Calculated properties

We ran MVS on hafnium vanadium selenide (HfVSe4) in P2_1/m, no. 11 (spins ferromagnetic) and found that its density of states within about 0.4 eV of the Fermi level is 0.403 states/eV per atom, its spin polarisation near the Fermi level is 73.23 % and its largest spin moment on one atom is 1.299 μB.
We ran r2SCAN+rVV10 on In6PAs2Sb3 in P1, no. 1 (remark: doubtful: it includes the strain energy of another functional's geometry) and found that its energy of formation is -0.24 eV per atom.
Experiment gives unstrained Ca3SiO (Pnma) a volume of 20.98 Å³/atom (diffraction). We ran DFT (LDA) on Ca3SiO in Imma, no. 74 (+1% uniaxial strain along [100]) and found that its volume is 19.7 Å³ per atom.
We ran PET-OMat-S (machine-learned potential) on niobium iron arsenide (NbFeAs) in P-62m, no. 189 (remark: not the ground state) and found that its energy of formation is -0.39 eV per atom.
When Pb2HgSTe2 in I4/mmm, no. 139 is calculated with DFT-PBEsol, the volume is 30.3 Å³ per atom.
When the La-Fe-Al compound LaFe4Al8 in I4/mmm, no. 139 (-1.5% biaxial strain in the (001) plane) is calculated with r2SCAN+rVV10 (remark: doubtful), the energy relative to the unstrained cell is 6.174 meV/atom and the mean in-plane stress, positive in tension is -4.311 GPa.
We ran OFR2 on the Au-Ag compound Au8Ag3 in C2/m, no. 12 (+3% biaxial strain in the (001) plane) (remark: doubtful: the k-mesh, or the interpolation on it, may be too coarse) and found that its density of states within about 0.4 eV of the Fermi level is 0.266 states/eV per atom.
We ran r2SCAN+rVV10 on SrIn2O4 in R-3m and found that its energy of formation is -2.17 eV per atom.
When sodium molybdenum oxide (Na3MoO4) in I-42m, no. 121 (on the lattice of Na3CrO4) is calculated with DFT (LDA), the density of states within about 0.2 eV of the Fermi level is 0.449 states/eV per atom, the spin polarisation near the Fermi level is 54.09 % and the largest spin moment on one atom is 0.547 μB.
When strontium yttrium oxide (Sr2YO3) in P-3m1, no. 164 (P3m1 order with 33% unlike pairs) is calculated with DFT-r2SCAN, the volume is 15.8 Å³ per atom.
When the Mn-Fe-Pt-Pd compound MnFe8Pt3Pd4 in P4mm, no. 99 (on the lattice of MnFe8Co3Pd4) is calculated with optB88-vdW, the net moment is 1.48 μB per atom.
When MgCd2ZnSe4 in P-42m is calculated with DFT-HSE06, the mean electron mass is 0.14 electron masses.
When Sc4BSb2 in I4/mmm, no. 139 is calculated with SevenNet-0 (machine-learned potential), the energy of formation is -0.83 eV per atom.
We ran DFT-r2SCAN on uranium iron silicide (UFe2Si2) in I4/mmm, no. 139 (+2.25% biaxial strain in the (001) plane) (remark: doubtful) and found that its net moment is 0.40 μB per atom.
When titanium cobalt iridium silicide (TiCo2IrSi5) in P3m1, no. 156 is calculated with DFT-r2SCAN, the density of states within about 0.2 eV of the Fermi level is 0.484 states/eV per atom.
We ran DFT-HSE06 on iron selenide (Fe2Se3) in R-3, no. 148 (on the lattice of Fe2S3) and found that its density of states within about 0.2 eV of the Fermi level is 0.348 states/eV per atom.
When the Ba-Co-Au compound Ba4CoAu in C2/m, no. 12 is calculated with DFT-PBEsol, the volume is 41.6 Å³ per atom.
In experiments on unstrained BaMn2As2 (tetragonal ThCr2Si2-type, I4/mmm), a = 4.169, c = 13.473 Å (single crystal, 293 K, single-crystal x-ray diffraction). We ran DFT-PBEsol on barium manganese arsenide (BaMn2As2) in I4/mmm, no. 139 (-1% biaxial strain in the (100) plane) and found that its lattice constant c is 12.89 Å, its density is 6.388 g/cm³, its mean distance to the nearest neighbour is 2.624 Å, its shortest distance from Ba to its first shell of neighbours is 3.366 Å, its longest distance from Ba to its first shell of neighbours is 4.034 Å and its strain normal to the (100) plane is 0.607 %.
We ran r2SCAN+SOC on the Mg-Y-Zn-Cd compound MgY2Zn2Cd2 in P-1, no. 2 (P-1 order with 43% unlike pairs) (remark: doubtful: it includes the strain energy of another functional's geometry) and found that its energy relative to the C2/m order is 18.40 meV/atom.
Measurements on unstrained Li6UO6 (R-3m) find a volume of 11.35 Å³/atom (diffraction). We ran DFT-r2SCAN on Li6UO6 in R-3m (+2% biaxial strain in the (0001) plane) and found that its volume is 11.8 Å³ per atom.
We ran TASK on Al5P2AsSb2 in Imm2, no. 44 (at 3 GPa) and found that its hole mass (harmonic mean over directions) is 0.301 m_e.
We ran DFT (LDA) on the Sc-Ni-Zn compound Sc3NiZn2 in P4/mmm, no. 123 and found that its density of states within about 0.2 eV of the Fermi level is 0.759 states/eV per atom.
When cadmium silver arsenide (CdAg4As2) in R-3m, no. 166 is calculated with DFT (LDA), the volume is 17.5 Å³ per atom.
When PtHg5 in P-62m is calculated with DFT (LDA), the density of states within about 0.2 eV of the Fermi level is 0.338 states/eV per atom.